First-principles data

Crystal  Space group  System  Method  Remark  Result  experiment
(110)-oriented SrCaOsH6 surface  F-43m, No. 216  film 5.2 angstroms in thickness  HSE06@PBE  -  calculated smallest direct gap 3.158 eV  -
Al2PAs  R3m, No. 160  -  r2SCAN  doubtful: it includes the strain energy of another functional's geometry  formation energy -0.68 eV/atom  -
Ga4N3As  P3m1, No. 156  Si-for-As substitution, 1/4 substitution  LDA  -  density of states within about 0.4 eV of the Fermi level 0.103 states/eV per atom  -
Ge2SiN4  Cc, No. 9  -  SevenNet-0 (machine-learned potential)  -  formation energy -0.38 eV/atom  -
gold (Au)  -  thin (311)-oriented layer, about 9 Å thick, with silver in place of the outermost gold  PBE  -  work function 4.38 eV  -
Ga4Te2SeS  P3m1, No. 156  -  HSE06@PBE  -  calculated widest gap near the Fermi level 0.884 eV; calculated gap between filled and empty levels 0.884 eV  -
BiCuSeO  P4/nmm  (100) surface, 5.8 Å film  r2SCAN  -  mean distance to the nearest neighbour 2.297 Å; distance between the film's outermost nuclei 4.417 Å; shortest distance between two atoms 2.171 Å  -
(010)-oriented Ga3AlN2P2 surface  Cm, No. 8  film 7.0 angstroms in thickness  r2SCAN  -  ionization potential 5.63 eV  -
rhombohedral molybdenum disulfide  -  nanosheet, 2-layer  r2SCAN  doubtful  ionization potential 5.62 eV  MoS2 (2H monolayer, P63/mmc): ionisation energy = 6.02 eV (monolayer, UPS)
(010)-oriented Ni3Sn3Bi surface  Cm, No. 8  film 4.1 angstroms in thickness  PBEsol  -  work function 4.36 eV  -
C  Fd-3m  (111) surface, 6.2 Å film, hydrogen-capped  r2SCAN  doubtful: it includes the strain energy of another functional's geometry  surface energy relative to the bulk and H2 molecules -0.943 J/m²  -
(110)-oriented NaAgCl2 surface  P4/mmm, No. 123  film 5.5 angstroms in thickness  HSE06@PBE  -  electron affinity 3.20 eV  -
ZrPI  P3m1, No. 156  nanosheet, 1-layer-thick film  AM05  -  hole mass (harmonic mean over directions) 0.336 m_e  -
Li2AlGaO4  C2221  -  MACE-MPA-0 (machine-learned potential)  -  shear modulus (Hill average) 48.26 GPa; Young's modulus (Hill average) 122.5 GPa; highest zone-centre vibration of the computed cell 781.0 cm⁻¹; energy of mixing from LiAlO2 and LiGaO2 in the P41212 structure 1.738 meV/atom; Poisson's ratio (Hill average) 0.269; longitudinal speed of sound in a polycrystal 6.913 km/s  -
Ge6STe5  P1  Ga substituting for Ge (site 4 of 6), 1 in 12  PET-OMat-S (machine-learned potential)  -  substitution energy -0.24 eV  -
LaAgAl3  I4mm, No. 107  Si-for-Al substitution (5-fold site), 1/27 substitution  r2SCAN  -  density of states within about 0.4 eV of the Fermi level 0.279 states/eV per atom  -
Ge7Si  R3, No. 146  neutral Si monovacancy, Si-rich case, periodic cell with 32 atoms  PET-OMAD-S (machine-learned potential)  -  formation energy 0.89 eV  -
(0001)-oriented trigonal tellurium surface  -  film 8.0 angstroms in thickness  LDA  -  mean distance to the nearest neighbour 2.964 Å; distance between the film's outermost nuclei 5.576 Å; shortest distance between two atoms 2.964 Å  -
anatase titanium dioxide  I4_1/amd, No. 141  -  LDA  -  calculated band gap 2.04 eV  band gap = 3.23 eV (anatase)
HZO (HfZrO4)  I-4m2, No. 119  Y-for-Zr substitution, 11.1% Y doping  PBEsol  doubtful: the cells may be in different spin or electronic states, so their differences needn't come from the stated change  calculated widest gap near the Fermi level 4.099 eV  -
beta-InSe  P63/mmc  Bi substituting for Se, 1 in 16  PBE+rVV10L  doubtful: it includes the strain energy of another functional's geometry  substitution energy 1.98 eV  -
(11-20)-oriented MoIr surface  P-6m2, No. 187  film 4.1 angstroms in thickness  LDA  -  work function 5.10 eV  -
(11-20)-oriented TiMoN2 surface  P-6m2, No. 187  film 5.7 angstroms in thickness  PBEsol  -  mean distance to the nearest neighbour 2.002 Å; distance between the film's outermost nuclei 4.277 Å; shortest distance between two atoms 1.931 Å  -
ruthenium aluminide (RuAl)  -  thin (110)-oriented layer, about 11 Å thick, with tantalum in place of the outermost aluminum  r2SCAN  doubtful  density of states within about 0.2 eV of the Fermi level 0.599 states/eV per atom  -
(0001)-oriented β-tin nitride surface  -  film 5.2 angstroms in thickness  PBEsol  -  ionization potential 5.68 eV  Sn3N4 (Fd-3m): ionisation energy = 5.9 eV (film)
BiSbSeTe2  -  nanosheet  HSE06  -  calculated widest gap near the Fermi level 1.208 eV; calculated gap between filled and empty levels 1.208 eV  -
dichromium carbide (Cr2C)  P-3m1, No. 164  (10-10) face, film 9.7 angstroms in thickness  PBEsol  doubtful  work function 3.71 eV  -
aluminum phosphide (AlP)  -  thin (110)-oriented layer, about 12 Å thick, with nitrogen in place of the outermost phosphorus  HSE06@PBE  -  calculated band gap 1.32 eV  -
CdI2-type magnesium bromide  -  nanosheet, 2-layer  PBE+D3(BJ)  -  electron affinity 2.63 eV  -
face-centered cubic iridium  -  -  PBE  -  Poisson's ratio (Hill average) 0.239; longitudinal speed of sound in a polycrystal 5.420 km/s; transverse speed of sound in a polycrystal 3.172 km/s; elastic Debye temperature 429.3 K  Poisson's ratio = 0.26 (fcc, 298 K, annealed), longitudinal speed of sound = 5.444 km/s (298 K, quasi-isotropic), transverse speed of sound = 3.14 km/s (cubic, 0 K), Debye temperature = 420 K (calorimetric, limit T to 0 K)
(001)-oriented WMo2Si6 surface  C222, No. 21  film 6.6 angstroms in thickness  LDA  doubtful: it includes the strain energy of another functional's geometry  surface energy 2.45 J/m2  -
W2Se3Te  Pmc2_1, No. 26  -  PET-OMat-S+D3(BJ) (machine-learned potential)  -  formation energy -0.42 eV/atom  -